Within r2SCAN meta-GGA, WP (space group P-6m2) is found to have a mean atomic volume of 14.5 A^3/atom. Measurements on WP (Pnma) find a volume of 14.39 Å³/atom (diffraction).

alpha-AlF3 (space group R-3c) (at 10 GPa) was studied in DFT-LDA, where its mean atomic volume equals 8.8 A^3/atom. Experiment gives AlF3 (R-3c) at ambient pressure a volume of 10.90 Å³/atom (diffraction).

Within PET-OMAD-S (machine-learned potential), B1 ScAs (-1% biaxial strain in the (001) plane) is found to have a mean atomic volume of 19.5 A^3/atom. Experiment gives unstrained ScAs (Fm-3m) a volume of 20.39 Å³/atom (diffraction).

K4ZnAs2 (space group R-3m) was studied in DFT (PBEsol), where its mean atomic volume equals 35.6 A^3/atom. Experiment gives it a volume of 36.67 Å³/atom (293 K, diffraction).

Within PET-OMAD-S (machine-learned potential), CaMg2Sb2 (space group C2/m) is found to have a mean atomic volume of 27.7 A^3/atom. In the lab, CaMg2Sb2 (P-3m1) shows a volume of 28.51 Å³/atom (diffraction).

cubic BAs was studied in DFT (PBEsol), where its mean atomic volume equals 13.6 A^3/atom. When it is measured, the volume is 13.63 Å³/atom (diffraction).

Within DFT (PBEsol), K4I3Br (space group Pm-3m) is found to have a mean atomic volume of 41.4 A^3/atom.

Within DFT-LDA, AuPd2In (space group P-3m1) is found to have a mean atomic volume of 16.2 A^3/atom.